Calculations on AlHfTaO₆ (P-31c, No. 163) with PBE yield a ΔHf of -2.98 eV atom⁻¹.
With r²SCAN+rVV10, we obtain for K₂H₂S₃O₁₁ (C2, No. 5) a ΔHf of -1.58 eV atom⁻¹.
With LDA, we obtain for C14 Laves phase LuOs₂ a ΔHf of -0.35 eV atom⁻¹.
With PBE, we obtain for Na₄TiO₄ (P-1, No. 2) a ΔHf of -2.02 eV atom⁻¹.
Calculations on HSF (P-4) with r²SCAN+D4 yield a ΔHf of -0.68 eV atom⁻¹.
Calculations on NaOsO₃ (R-3c, No. 167) with r2SCAN yield a ΔHf of -1.43 eV atom⁻¹.
With r²SCAN+U, we obtain for CoTaO4 (I41md) (no spin) a ΔHf of -2.30 eV atom⁻¹.
Calculations on Rb₂Pb(TeO₃)₂ (R-3m, No. 166) with r2SCAN yield a ΔHf of -1.41 eV atom⁻¹.
Calculations on LiNi₂ZnH₆ (P4/mmm, No. 123) with r2SCAN yield a ΔHf of -0.06 eV atom⁻¹.
Calculations on CsKLaTaO₅ (P4/nmm, No. 129) with r2SCAN yield a ΔHf of -2.96 eV atom⁻¹.
With r2SCAN, we obtain for Li₉Rh₇B₄ (Cmmm, No. 65) a ΔHf of -0.34 eV atom⁻¹.
With HSE06, we obtain for AgInTe2 (I-42d) a ΔHf of -0.42 eV atom⁻¹. In experiments on it, the formation enthalpy is -0.3187 eV/atom.
With PBE, we obtain for Rb3TaSe4 (I-43m) a ΔHf of -1.12 eV atom⁻¹.
Calculations on MnPS4 (I-4) with r2SCAN yield a ΔHf of -0.46 eV atom⁻¹.
Calculations on FeNbI₆ (C2, No. 5) with r²SCAN+U+rVV10 yield a ΔHf of -0.50 eV atom⁻¹.
With r2SCAN, we obtain for K₂AuIn (Cmcm, No. 63) a ΔHf of -0.22 eV atom⁻¹.
With HSE06, we obtain for Cs₂HgO₂ (I4/mmm, No. 139) a ΔHf of -1.00 eV atom⁻¹.
With PBEsol, we obtain for CsRb(SCN)₂ (Pmm2, No. 25) a ΔHf of -0.40 eV atom⁻¹.
With PBE, we obtain for NaLiV₂Cl₆ (P312, No. 149) a ΔHf of -1.46 eV atom⁻¹.
Calculations on LiNbO3-type MgTiO3 (R3c) with r²SCAN+rVV10 yield a ΔHf of -3.27 eV atom⁻¹. Measurements on MgTiO3 (R-3) find a formation enthalpy of -1570 kJ/mol (298 K, Kubaschewski's thermochemical tables).
With r2SCAN, we obtain for Ba₂(O₂)F₂ (I4/mmm, No. 139) a ΔHf of -2.93 eV atom⁻¹.
With HSE06+D3, we obtain for KCuF₄ (I4/mcm, No. 140) a ΔHf of -2.00 eV atom⁻¹.
With r2SCAN, we obtain for Li₅Mn₃P₄ (P-4m2, No. 115) a ΔHf of -0.73 eV atom⁻¹.
Calculations on Sc4(SO3)(SO4)5 (P1) with r2SCAN yield a ΔHf of -2.22 eV atom⁻¹.
With r²SCAN+rVV10, we obtain for Tl₄TiTe₄ (P2₁/c, No. 14) a ΔHf of -0.49 eV atom⁻¹.
Calculations on K₂Ba₂W₃O₁₂ (P1, No. 1) with r2SCAN yield a ΔHf of -2.64 eV atom⁻¹.
With r2SCAN, we obtain for ZnW₂O₆ (P4₂/mnm, No. 136) a ΔHf of -2.09 eV atom⁻¹.
Calculations on Cs₃CuF₆ (Fm-3m, No. 225) with PBE yield a ΔHf of -2.27 eV atom⁻¹.
With r2SCAN, we obtain for LiCoCu₂ (P-6m2, No. 187) a ΔHf of 0.10 eV atom⁻¹.
Calculations on SrPtO₃ (R-3, No. 148) with r2SCAN yield a ΔHf of -1.62 eV atom⁻¹.
With r2SCAN, we obtain for YTh₂HO₅ (P3m1, No. 156) a ΔHf of -3.61 eV atom⁻¹.
With PBE, we obtain for Fe₁₂As₅ (R32, No. 155) a ΔHf of -0.06 eV atom⁻¹.